{"compound": "ordered In0.5Ga1.5O3", "space_group": "Cm", "method": "HSE06 hybrid DFT", "calculated bandgap energy [eV]": 3.72, "expt.": "In0.5Ga1.5O3 (alloy, monoclinic beta-Ga2O3 type (dominant), C2/m): band gap 4.55 eV (film)"}
{"compound": "ordered Cd0.125Zn0.875O", "space_group": "P3m1", "method": "HSE06 hybrid DFT", "calculated bandgap energy [eV]": 1.69}
{"compound": "Ag2Cu2MgSr", "space_group": "P-3m1", "method": "r2SCAN meta-GGA", "calculated bandgap energy [eV]": 0.00}
{"compound": "AuBa2Sb", "space_group": "R-3m", "method": "HSE06 hybrid DFT", "calculated bandgap energy [eV]": 0.99}
{"compound": "ordered In0.2Al0.8P0.2As0.8", "space_group": "R3m", "system": "-1.5% axial strain in the [0001] direction", "method": "HISS", "calculated bandgap energy [eV]": 1.77}
{"compound": "ordered BeZn1.5Cd0.5SeTe2", "space_group": "C2", "system": "+2% axial strain in the [100] direction", "method": "PBEsol0", "calculated bandgap energy [eV]": 2.65}
{"compound": "Ca4Cl5P", "space_group": "C2/m", "system": "+2% axial strain in the [100] direction", "method": "SCAN+rVV10", "calculated bandgap energy [eV]": 2.23}
{"compound": "BiCl6MgTl", "space_group": "P312", "method": "HSE06 hybrid DFT", "calculated bandgap energy [eV]": 4.59}
{"compound": "ordered AgBSe0.5Te1.5", "space_group": "C2", "system": "+3% (001) biaxial strain", "method": "r2SCAN0", "calculated bandgap energy [eV]": 2.61}
{"compound": "Al3GaN6Sc2", "space_group": "P3m1", "method": "DFT-LDA", "calculated bandgap energy [eV]": 0.95}
{"compound": "Na5Sn2", "space_group": "R-3m", "method": "DFT (PBEsol)", "calculated bandgap energy [eV]": 0.00}
{"compound": "ordered Ba2Se0.5S2.5", "space_group": "Cm", "method": "HSE06 hybrid DFT", "calculated bandgap energy [eV]": 2.64}
{"compound": "CuPt-ordered In0.5Al0.5P", "space_group": "R3m", "method": "evGW0@r2SCAN", "calculated bandgap energy [eV]": 2.14, "expt.": "In0.5Al0.5P (zincblende random alloy, F-43m): smallest direct gap 2.6 eV (film, low-temperature optical absorption)"}
{"compound": "BaRu2Sb2", "space_group": "I4/mmm", "method": "TM", "calculated bandgap energy [eV]": 0.00}
{"compound": "BiInS3", "space_group": "Pnma", "method": "HSE06 hybrid DFT", "calculated bandgap energy [eV]": 2.31, "expt.": "BiInS3 (Pnma): band gap 1.3 eV (film, 500 nm, optical absorption)"}
{"compound": "AsTaY", "space_group": "I4/mmm", "method": "HSE06 hybrid DFT", "calculated bandgap energy [eV]": 0.00}
{"compound": "PbSi3Ge4", "space_group": "R3m", "method": "v2-sregTM", "calculated bandgap energy [eV]": 0.00}
{"compound": "LaTiRh2Zn", "space_group": "I-4m2", "method": "r2SCAN meta-GGA", "calculated bandgap energy [eV]": 0.00}
{"compound": "CaPtGe", "space_group": "P63/mmc", "method": "DFT (PBEsol)", "calculated bandgap energy [eV]": 0.00}
{"compound": "Ba2ZrPbO6", "space_group": "Fm-3m", "method": "WC", "calculated bandgap energy [eV]": 2.38}
{"compound": "O11Sc2Ti4", "space_group": "C2/m", "method": "r2SCAN+D3(BJ)-ATM", "calculated bandgap energy [eV]": 3.01}
{"compound": "Al3As2N", "space_group": "Cmc2_1", "method": "HSE12s", "calculated bandgap energy [eV]": 2.25}
{"compound": "MgBeZn2O4", "space_group": "I-42m", "method": "PBE0", "calculated bandgap energy [eV]": 4.68}
{"compound": "SiW", "space_group": "P4/nmm", "system": "+1% axial strain in the [100] direction", "method": "r2SCAN meta-GGA", "calculated bandgap energy [eV]": 0.00}
{"compound": "Mg6AlSn", "space_group": "P4/mmm", "method": "HSE12", "calculated bandgap energy [eV]": 0.00}
{"compound": "ScIn3", "space_group": "I4/mmm", "system": "on the lattice of YIn3", "method": "mBEEF", "calculated bandgap energy [eV]": 0.00}
{"compound": "AlCo2Ni", "space_group": "P4/mmm", "system": "-3% [110] uniaxial strain, lateral dimensions fixed", "method": "HSE03", "calculated bandgap energy [eV]": 0.00}
{"compound": "F3P", "space_group": "Ama2", "system": "at 1 gigapascals", "method": "HSE06+D3(BJ)", "calculated bandgap energy [eV]": 7.26}
{"compound": "STeTlY", "space_group": "R3m", "method": "HSE06 hybrid DFT", "calculated bandgap energy [eV]": 1.85}
{"compound": "ordered In0.5Ga0.5Te", "space_group": "I4/mcm", "system": "-0.5% axial strain in the [100] direction", "method": "DFT-LDA", "calculated bandgap energy [eV]": 0.00}
{"compound": "wolframite InO4Ta", "space_group": "P2/c", "system": "strained +2.25% in shear between [100] and [010]", "method": "DD-r2SCANH", "calculated bandgap energy [eV]": 6.20}
{"compound": "BaRhAsO6", "space_group": "P312", "system": "on the lattice of BaRhSbO6", "method": "HISS", "calculated bandgap energy [eV]": 2.38}